First-principles data

rev-vdW-DF2 gives FeB-type hafnium monosilicide in Pnma, #62 ([100] axis strained uniaxially by +1%) a volume per atom of 17.1 Å³/atom. Experiment gives unstrained HfSi (Pnma) a volume of 16.97 Å³/atom (diffraction). PBEsol predicts that zinc sulfide (ZnS) in P6$_{3}$mc, #186 ((0001) biaxial strain, ε = +2%) has an out-of-plane strain ε$_{⊥}$ for the (0001) orientation of -1.217 %. MACE-MPA-0 (machine-learned potential) predicts that FeCoNi$_{2}$ in Fm-3m, #225 has a volume per atom of 11.4 Å³/atom. LDA+U predicts that ScCu$_{2}$InO$_{4}$ in C2/m, #12 ((010) biaxial strain, ε = -3%) (remark: doubtful) has a harmonic average of the effective mass of holes over crystal directions of 2.032 m_0. MACE-MPA-0 (machine-learned potential) predicts that SrMgOS in R3m, #160 has a formation energy of -2.08 eV per atom. SCAN gives TiMoRe$_{2}$ in Fm-3m, #225 ((110) biaxial strain, ε = -1%) a density of states within about 0.2 eV of the Fermi energy of 0.292 states/eV per atom, a ⟨v$_{F}$⟩ of 4.507 10⁵ m/s, a total energy per atom referenced to zero strain of 5.516 meV atom⁻¹ and a half-trace of the in-plane stress tensor (compression negative) of -5.923 GPa. r2SCAN gives GeGa$_{2}$Se$_{2}$Te$_{2}$ in I-4m2, #119 a volume per atom of 24.8 Å³/atom. rigid-ion Morse (force field) predicts that Ba$_{2}$TiSnO$_{6}$ in P4/mmm, #123 ((001) biaxial strain, ε = +1%) has a total energy per atom referenced to zero strain of 2.062 meV atom⁻¹ and a half-trace of the in-plane stress tensor (compression negative) of 2.421 GPa.